Simulation summary

* MoAl (space group P63/mmc): WC calculated band gap 0.0 eV
* HfZrO4 (space group P-4m2): vdW-DF-cx calculated band gap 4.1 eV
* delafossite AgGaO2 (space group R-3m), uniaxial [0001] strain of -1%: HSE calculated band gap 2.1 eV; vs expt.: unstrained AgGaO2 (α, R-3m): band gap = 2.4 eV
* Ga4AlPAs4 (space group R3m): r²SCAN calculated band gap 1.2 eV
* CuBiS2 (space group Pnma): r2SCAN+D3(BJ)-ATM calculated band gap 0.7 eV; vs expt.: band gap = 1.65 eV (approximate value)
* Zr3SSeTe4 (space group P3m1): HISS calculated band gap 0.0 eV
* LuCuO2 (space group P63/mmc), (10-10) biaxial strain, ε = -1%: DD-RSH-CAM calculated band gap 5.0 eV
* Sn2Pb2S2TeSe (space group Pm): GLLB-SC calculated band gap 1.2 eV
* VB3 (space group C2/m): GGA-PBEsol calculated band gap 0.0 eV
* CsRbCaI4 (space group I4mm): DFT-LDA calculated band gap 3.3 eV
* tetragonal SiS2 (space group I-42d), (100) biaxial strain, ε = +0.8%: sX-LDA calculated band gap 3.8 eV
* CdZnTe2 (space group Pmm2), (001) biaxial strain, ε = -1%: GW (G₀W₀@r2SCAN) calculated band gap 1.9 eV
* perovskite KTaO3: HSE calculated band gap 3.5 eV; vs expt.: band gap = 3.5 eV (perovskite, approximate)
* Ag2HgZrS2TeSe (space group P1): HSE calculated band gap 1.2 eV
* BaMgAsBr (space group P4/nmm), +2% biaxial strain in the (110) plane, other dimensions held: HSE calculated band gap 1.8 eV
* Sc3HfZr2Ni6 (space group C2/m), (001) biaxial strain, ε = +1%: HISS calculated band gap 0.0 eV
* BaAsO3 (space group Fm-3m): HSE calculated band gap 1.4 eV
* LaCuS2 (space group P3m1), +2.25% [0001]/[1-100] shear strain: optB86b-vdW calculated band gap 1.7 eV
* NaAgC2 (space group P-6m2): HSE calculated band gap 3.5 eV
* Hg3CdS2Se2 (space group Cmm2), at the lattice parameters of Hg3ZnS2Se2: r²SCAN (remark: doubtful: the gap is so narrow that the bands may be crossed or inverted) calculated band gap 0.1 eV
* Ta6CN2 (space group P312): r2SCAN+SOC calculated band gap 0.0 eV
* KAgO2 (space group C2/c): r²SCAN calculated band gap 1.6 eV
* TlInCl3 (space group R3): HSE calculated band gap 2.7 eV
* CaZnAgGa (space group F-43m), at the lattice parameters of CaMgAgGa: MS2 calculated band gap 0.0 eV
* rock-salt NaF, (111) biaxial strain, ε = -1.5%: HSE calculated band gap 8.7 eV; vs expt.: unstrained NaF (Fm-3m): band gap = 12.0 eV (298 K, approximate value)
* chalcopyrite ZnSnAs2, uniaxial [001] strain of -2.4%: M08-SO calculated band gap 1.9 eV; vs expt.: unstrained ZnSnAs2 (chalcopyrite, I-42d): band gap = 0.73 eV (at Γ)
* Au2Al2SeS3 (space group Cm): DD-PBE0 calculated band gap 3.3 eV
* chalcopyrite GaAlN2: LDA (VWN) calculated band gap 2.9 eV
* ZrS (space group P4/nmm), (110) biaxial strain, ε = -0.8%: r²SCAN calculated band gap 0.0 eV; vs expt.: unstrained ZrS (NaCl type, Fm-3m): band gap = 0 eV (a metal, no gap)
* YAlO3 (space group R-3c), ε_biax = +2.4% in the (0001) plane, all other strains zero: GGA-PBEsol calculated band gap 4.7 eV
* CdZnSe2 (space group R3m), (0001) biaxial strain, ε = +1%: vdW-DF2 calculated band gap 0.3 eV; vs expt.: unstrained CdZnSe2 (alloy, F-43m): band gap = 2.1 eV (experimental value quoted from Adachi's 2009 compilation)
* Zr2Ni2GeSi (space group P4mm), at the lattice parameters of Nb2Ni2GeSi: r²SCAN calculated band gap 0.0 eV